DFT results

At the SevenNet-0 (machine-learned potential) level, MnZnSb2O7 (space group C2) (remark: without LO-TO splitting) shows a highest phonon wavenumber at q = 0 (without LO–TO splitting) of 810 cm^-1.
At the PET-OMat-S (machine-learned potential) level, As3GaIn2 (space group I-4m2) (biaxial ε∥ = +1.2%, (001) plane) (remark: without LO-TO splitting) shows a highest phonon wavenumber at q = 0 (without LO–TO splitting) of 224 cm^-1.
At the GFN1-xTB (tight binding) level, B6N5P (space group R32) (remark: without LO-TO splitting) shows a highest phonon wavenumber at q = 0 (without LO–TO splitting) of 1375 cm^-1.
Experimentally, CsF (Fm-3m) has a highest zone-centre phonon of 127 cm⁻¹ (film, far-infrared transmission). According to GGA-PBEsol, B2 cesium fluoride (remark: without LO-TO splitting) has a highest phonon wavenumber at q = 0 (without LO–TO splitting) of 83 cm^-1.